Crystal & Space group & System & Functional & Remark & Atomic volume [Å3/atom] & observed \\
\hline
GaAl2B2As5 & Imm2 & -2% uniaxial strain along [100] & MACE-MPA-0+D3(BJ) (machine-learned potential) & - & 18.5 & - \\
Fe$_{3}$HgC & Pm$\bar{3}$m, #221 & - & DFT (PBE) & - & 12.1 & - \\
CaCO$_{3}$ & Pnma, #62 & uniaxial [001] strain of +1% & DFT (PBE) & - & 12.9 & unstrained CaCO3 (Pnma): volume = 11.35 Å³/atom (diffraction) \\
Ag$_{5}$NiSn$_{2}$ & Pmm2, #25 & at 3 GPa & DFT-LDA & - & 16.2 & - \\
SnZnTe$_{2}$ & P$\bar{4}$m2, #115 & - & PET-MAD-S 1.6 (machine-learned potential) & - & 36.2 & - \\
Ge$_{2}$SbAlTe$_{5}$ & P3m1, #156 & (0001) plane strained biaxially by +2% & DFT-LDA & - & 27.7 & - \\
Ca$_{2}$Cu$_{6}$P$_{5}$ & I4/mmm, #139 & (001) plane strained biaxially by +2% & PET-OMat-S (machine-learned potential) & - & 15.5 & - \\
body-centered cubic Ag & - & - & PBE+rVV10L & - & 17.6 & Ag (Fm-3m): volume = 17.05 Å³/atom (293 K, diffraction) \\
Ag$_{3}$In$_{2}$Sn & P4/mmm, #123 & - & DFT-LDA & - & 19.6 & - \\
B2 MnZn & - & - & PET-OMat-S (machine-learned potential) & - & 13.6 & volume = 14.47 Å³/atom (diffraction) \\
Cd3Zn3C2Se2 & Cmm2 & - & DFT (PBE) & - & 19.1 & - \\
Li4Ga4S3Se5 & P3m1 & - & PBE+D3(BJ) & - & 20.5 & - \\
CuBiOTe & P4/nmm, #129 & (100) plane strained biaxially by +2% & PET-OMat-S (machine-learned potential) & - & 20.5 & - \\
Nb$_{4}$C$_{3}$Si MAX phase & - & - & DFT (PBEsol) & - & 12.3 & - \\
Ga2Al3P3As2 & R3m & - & MACE-MPA-0 (machine-learned potential) & - & 21.8 & - \\
ordered Hf$_{0.75}$Zr$_{0.25}$O$_{2}$ & P$\bar{4}$m2, #115 & (110) plane strained biaxially by +1.6% & DFT-LDA & - & 10.9 & - \\
MnPtNi2 & Pmm2 & +2% biaxial strain in the (001) plane & SevenNet-0 (machine-learned potential) & doubtful: this method may have relaxed the cell to another structure than the given one & 12.7 & - \\
hexagonal Gd$_{2}$O$_{3}$ & P$\bar{3}$m1, #164 & (0001) plane strained biaxially by +1% & DFT (PBEsol) & - & 14.0 & unstrained Gd2O3 (Ia-3): volume = 15.80 Å³/atom (293 K, diffraction) \\
SnO$_{2}$ & P3$_{2}$21, #154 & - & PET-OMat-S+D3(BJ) (machine-learned potential) & - & 16.3 & SnO2 (P42/mnm): volume = 11.91 Å³/atom (diffraction) \\
RuMoWTiO$_{8}$ & Pm, #6 & - & DFT (PBEsol) & - & 10.7 & - \\
ScPb$_{2}$NbO$_{6}$ & Pmm2, #25 & uniaxial [010] strain of -1.6% & r2SCAN meta-GGA & - & 13.9 & - \\
AuClTe$_2$ & Cmcm, #63 & +1% axial strain in the [100] direction & PET-OMat-S (machine-learned potential) & - & 28.4 & unstrained AuClTe2 (Cmcm): volume = 26.16 Å³/atom (diffraction) \\
GaP & P6$_{3}$/mmc, #194 & at 1.5 GPa & rev-vdW-DF2 & - & 22.9 & GaP (F-43m) at ambient pressure: volume = 20.24 Å³/atom (diffraction) \\
chalcopyrite CuBS$_{2}$ & - & - & PET-OMAD-S (machine-learned potential) & - & 13.8 & - \\